Calculated properties

r²SCAN gives B2C2O7 (R32) a mean atomic volume of 10.0 A^3/atom.

r²SCAN+U gives CoAuO2 (P63/mmc) a mean atomic volume of 11.0 A^3/atom.

r²SCAN gives LiNi2Al (Fm-3m) a mean atomic volume of 11.1 A^3/atom.

r²SCAN predicts that PaPtP (P6₃/mmc, hexagonal) has a mean atomic volume of 19.1 A^3/atom.

r²SCAN+rVV10 predicts that potassium calcium triiodide (KCaI₃) (R3c, rhombohedral) has a mean atomic volume of 42.8 A^3/atom.

In the lab, KAl(SO4)2 (P321) shows a volume of 12.72 Å³/atom (diffraction). r²SCAN gives anhydrous potassium alum (KAl(SO₄)₂) (R-3, rhombohedral) a mean atomic volume of 12.7 A^3/atom.

r²SCAN+rVV10 gives Hg₄SbCl₅ (P1, triclinic) a mean atomic volume of 27.9 A^3/atom.

r²SCAN+rVV10 predicts that CuInBr₄ (P-42c, tetragonal) has a mean atomic volume of 29.6 A^3/atom.

HSE06 predicts that Cs₂AcIO₆ (Fm-3m, cubic) has a mean atomic volume of 17.1 A^3/atom.

In experiments on KCo2In9 (P6/mmm), the volume is 23.63 Å³/atom (293 K, diffraction). r²SCAN predicts that KCo₂In₉ (P6/mmm, hexagonal) has a mean atomic volume of 23.4 A^3/atom.

r²SCAN predicts that Li5OBr3 (P4/mmm) has a mean atomic volume of 16.2 A^3/atom.

Experiment gives K2Zn(CN)4 (Fd-3m) a volume of 22.41 Å³/atom (diffraction). r²SCAN predicts that cyanospinel dipotassium tetracyanozincate has a mean atomic volume of 22.2 A^3/atom.

r²SCAN+rVV10 gives ordered Ba₀.₅Ca₀.₅O₂ (C2/m, monoclinic) a mean atomic volume of 14.1 A^3/atom.

PBEsol gives Sr₂CaCd₂ (I4/mmm, tetragonal) a mean atomic volume of 33.4 A^3/atom.

HSE06 gives Ga2GeSiS2 (P21/m) a mean atomic volume of 23.5 A^3/atom.

r²SCAN gives CaPrCo₂O₆ (R32, rhombohedral) a mean atomic volume of 10.8 A^3/atom.

r²SCAN gives Hg₃Ge₃Si₅O₁₇ (P1, triclinic) a mean atomic volume of 16.3 A^3/atom.

r²SCAN gives RbK₂Si₃B₂O₁₀Cl (P1, triclinic) a mean atomic volume of 13.9 A^3/atom.

When CaMg2 (P63/mmc) is measured, the volume is 28.74 Å³/atom (293 K, diffraction). PBE predicts that hexagonal Laves phase CaMg₂ has a mean atomic volume of 28.3 A^3/atom.

PBE gives SrYSn₆ (P4/mmm, tetragonal) a mean atomic volume of 27.6 A^3/atom.

r²SCAN+rVV10 gives RbNaB₂Cl₈ (R-3m, rhombohedral) a mean atomic volume of 23.6 A^3/atom.

r²SCAN predicts that AgZn₂ (Fd-3m, cubic) has a mean atomic volume of 15.0 A^3/atom.

As measured, GeAsSe (Pnna) has a volume of 24.94 Å³/atom (diffraction). r²SCAN+rVV10 predicts that GeAsSe (P-3m1, trigonal) has a mean atomic volume of 22.8 A^3/atom.

r²SCAN predicts that Li₄WO₅ (I4/m, tetragonal) has a mean atomic volume of 8.7 A^3/atom.